1. CrCdO6I in P-31c, spins alternating (0001) planes: TASK largest single-site spin moment (m_max) 3.012 Bohr magnetons
2. orthorhombic Y2CrTeO8 in Cmmm: HSE06 largest single-site spin moment (m_max) 2.174 Bohr magnetons
3. orthorhombic MgFeO2 in Pmmm: HSE06 largest single-site spin moment (m_max) 3.611 Bohr magnetons
4. monoclinic MnSbS2Br in C2/m, biaxial ε_∥ = -2%, (001) plane: r2SCAN largest single-site spin moment (m_max) 4.476 Bohr magnetons, energy relative to the unstrained structure 5.492 meV/atom, ⟨σ_∥⟩ (tension positive) -1.905 GPa
5. tetragonal terbium oxytelluride in I4/mmm: PBE0 largest single-site spin moment (m_max) 5.891 Bohr magnetons
6. BaLaNiSbO6 in Cm, at 8 GPa: r2SCAN largest single-site spin moment (m_max) 1.673 Bohr magnetons
7. rhombohedral MnNiTe in R3m: PBEsol largest single-site spin moment (m_max) 3.838 Bohr magnetons
8. monoclinic C4H12CuN2O6 in C2/c: rVV10 largest single-site spin moment (m_max) 0.608 Bohr magnetons
9. La2NiSnO6 in P4/mmm: PBEsol (remark: doubtful) largest single-site spin moment (m_max) 0.437 Bohr magnetons
10. rhombohedral Ni2ZrSnO6 in R3, ferromagnetic: LDA+U largest single-site spin moment (m_max) 1.686 Bohr magnetons
11. rhombohedral CdCr2VO6 in R3, +2% uniaxial strain parallel to [11-20]: HSE06 largest single-site spin moment (m_max) 2.616 Bohr magnetons
12. orthorhombic Na2FeBr4 in Cmmm, magnetic ordering: UUD: LDA largest single-site spin moment (m_max) 3.478 Bohr magnetons
13. tetragonal MoZrTi2O8 in P422, pressure: 3 GPa: r2SCAN largest single-site spin moment (m_max) 1.655 Bohr magnetons
14. orthorhombic HfFe2O in Cmmm, magnetic ordering: UUD: LDA largest single-site spin moment (m_max) 2.382 Bohr magnetons, energy referenced to the calculation started from parallel spins -2.579 meV per Fe atom
15. FeBr4 in I-42m: HSE06+D3(BJ) largest single-site spin moment (m_max) 3.789 Bohr magnetons
16. rhombohedral VIn3O6 in R3, opposite spins on successive (0001) layers: PBEsol largest single-site spin moment (m_max) 1.693 Bohr magnetons, energy relative to the solution obtained from ferromagnetic initial spins 12.02 meV per V atom
17. rhombohedral Na2OsCl6 in R-3, -1.5% (0001) biaxial strain, out-of-plane dimension fixed: HSE12s largest single-site spin moment (m_max) 1.685 Bohr magnetons
18. monoclinic ZrVS3Se in Pm, +0.75% uniaxial strain parallel to [010]: HSE06 largest single-site spin moment (m_max) 1.175 Bohr magnetons
19. rhombohedral RbCeS2 in R-3m, under +6.75% shear between [11-20] and [0001]: B3PW91 largest single-site spin moment (m_max) 0.982 Bohr magnetons
20. Sr2MnNbO6 in Fm-3m, started as Fm-3m: HSE06 largest single-site spin moment (m_max) 3.800 Bohr magnetons
21. orthorhombic Fe2TlTe3 in Cmcm, +−+− spin arrangement: HSE06 largest single-site spin moment (m_max) 3.095 Bohr magnetons
22. MnCN2 in P63/mmc: LDA (remark: not the ground state) largest single-site spin moment (m_max) 4.086 Bohr magnetons
23. rhombohedral InGaCrAlO6 in R3, magnetic ordering: UUD: HSE06 largest single-site spin moment (m_max) 2.427 Bohr magnetons, ΔE relative to the FM-initialised state -0.375 meV per Cr atom
24. Rb5RhSeO2 in P4/mmm: HSE06 largest single-site spin moment (m_max) 1.477 Bohr magnetons
25. orthorhombic V4O9 in Pnma: HISS largest single-site spin moment (m_max) 0.825 Bohr magnetons
26. monoclinic MgMn2Hg2Te5 in Cm, opposite spins on successive (010) layers: BEEF-vdW largest single-site spin moment (m_max) 4.226 Bohr magnetons
27. monoclinic chromium sulfide bromide in C2/m: HSE06 largest single-site spin moment (m_max) 3.005 Bohr magnetons [experiment: CrSBr (orthorhombic FeOCl-type, Pmmn): ordered moment 3.09 μB (for Cr, 1.8 K, neutron powder diffraction)]
28. trigonal Cu3Nb2S8 in P-3m1: HSE06+D3(BJ) largest single-site spin moment (m_max) 0.383 Bohr magnetons
29. CrRuIrGa in R3m, +2% uniaxial strain along [1-100]: HSE06 (remark: doubtful: the result may have an error that comes from the set-up or the analysis) largest single-site spin moment (m_max) 2.679 Bohr magnetons
30. monoclinic MnIn2S2Se2 in C2, magnetic ordering: UUD: r2SCAN largest single-site spin moment (m_max) 4.269 Bohr magnetons, energy difference ΔE with respect to the FM-initialised solution -4.265 meV per Mn atom
31. ilmenite nickel titanate, R-3-ordered, unlike-pair fraction 25%: r2SCAN largest single-site spin moment (m_max) 1.643 Bohr magnetons [experiment: NiTiO3 (ilmenite, R-3): ordered moment 2.25 μB (for Ni)]
32. monoclinic FeS2I in C2/m: HSE06 largest single-site spin moment (m_max) 1.132 Bohr magnetons